Simulation summary

hexagonal AlGe in P6_3/mmc, no. 194 / r2SCAN, from the Fermi surface / mean plasma frequency: 6.90 eV
orthorhombic V3C in Cmcm, no. 63 / r2SCAN, from the Fermi surface / mean plasma frequency: 3.96 eV
Ti2Mn in I4/mmm / r2SCAN, from the Fermi surface / mean plasma frequency: 3.59 eV
1T-zirconium(IV) telluride / r2SCAN+D4, from the Fermi surface / mean plasma frequency: 1.46 eV
trigonal Cu3In2 in P-3m1, no. 164 / r2SCAN, from the Fermi surface / mean plasma frequency: 6.87 eV
Zr2InN in P63/mmc / r2SCAN, from the Fermi surface / mean plasma frequency: 3.70 eV
monoclinic Sr3In4Al2 in Cm, no. 8 / r2SCAN, from the Fermi surface / mean plasma frequency: 2.56 eV
monoclinic Ta6Mo in C2/m, no. 12 / r2SCAN, from the Fermi surface / mean plasma frequency: 6.35 eV
Ca4OsN4 in P-1 / r2SCAN, from the Fermi surface / mean plasma frequency: 0.36 eV
rhombohedral Pd3Se2 in R32, no. 155 / r2SCAN, from the Fermi surface / mean plasma frequency: 3.42 eV
orthorhombic DyNi2Ga in Pnma, no. 62 / r2SCAN, from the Fermi surface / mean plasma frequency: 2.95 eV
PdPtTe3 in R-3m / r2SCAN, from the Fermi surface / mean plasma frequency: 3.62 eV
orthorhombic zirconium diphosphide in Pnma, no. 62 / r2SCAN, from the Fermi surface / mean plasma frequency: 2.25 eV
rhombohedral SrY4Se5 in R-3m, no. 166 / r2SCAN, from the Fermi surface / mean plasma frequency: 3.82 eV
Nb2PdS6 in C2/m / r2SCAN+rVV10, from the Fermi surface / mean plasma frequency: 1.65 eV
ScAl2Ge2 in P-3m1 / r2SCAN, from the Fermi surface / mean plasma frequency: 4.50 eV
hexagonal Pt2AsSe in P-6m2, no. 187 / r2SCAN+rVV10, from the Fermi surface / mean plasma frequency: 6.50 eV
C54-titanium disilicide / r2SCAN, from the Fermi surface / mean plasma frequency: 5.33 eV [lab value: plasma energy = 4.2 eV (Drude fit to optical constants)]
hexagonal Li2Pd in P6/mmm, no. 191 / r2SCAN+rVV10, from the Fermi surface / mean plasma frequency: 6.06 eV
cubic Nb3Ni in Pm-3n, no. 223 / r2SCAN, from the Fermi surface / mean plasma frequency: 3.19 eV
ScZr4N4 in I4/m / r2SCAN, from the Fermi surface / mean plasma frequency: 3.99 eV
cubic Y4RuIn3 in Im-3m, no. 229 / r2SCAN, from the Fermi surface / mean plasma frequency: 2.94 eV
rhombohedral AgAl4 in R-3m, no. 166 / r2SCAN, from the Fermi surface / mean plasma frequency: 8.29 eV
hexagonal Dy2Ni12As7 in P-6, no. 174 / r2SCAN, from the Fermi surface / mean plasma frequency: 1.95 eV
δ-tungsten monocarbide / r2SCAN, from the Fermi surface / mean plasma frequency: 3.16 eV
tetragonal Ti2NbBi in P4_2/mmc, no. 131 / a sum over the Fermi surface (r2SCAN on LDA's structure, without spin-orbit coupling) / mean plasma frequency: 3.49 eV / lowest plasma frequency of any direction: 3.35 eV / highest plasma frequency of any direction: 3.55 eV / plasma frequency along a: 3.55 eV / plasma frequency along b: 3.55 eV / plasma frequency along c: 3.35 eV
cubic Ag3Sb in Fm-3m, no. 225 / r2SCAN, from the Fermi surface / mean plasma frequency: 3.55 eV
Pd4Cu5Sb in P-1 / r2SCAN, from the Fermi surface / mean plasma frequency: 4.86 eV
tetragonal CeRu2Ge2 in I4/mmm, no. 139 / r2SCAN+rVV10, from the Fermi surface / mean plasma frequency: 3.32 eV
hexagonal ScZrPt6 in P6_3/mmc, no. 194 / r2SCAN, from the Fermi surface / mean plasma frequency: 3.60 eV
orthorhombic Sc2SiSe in Cmcm, no. 63 / r2SCAN, from the Fermi surface / mean plasma frequency: 2.99 eV
monoclinic Sb3Te2S2 in C2/m, no. 12 / r2SCAN+rVV10, from the Fermi surface / mean plasma frequency: 3.84 eV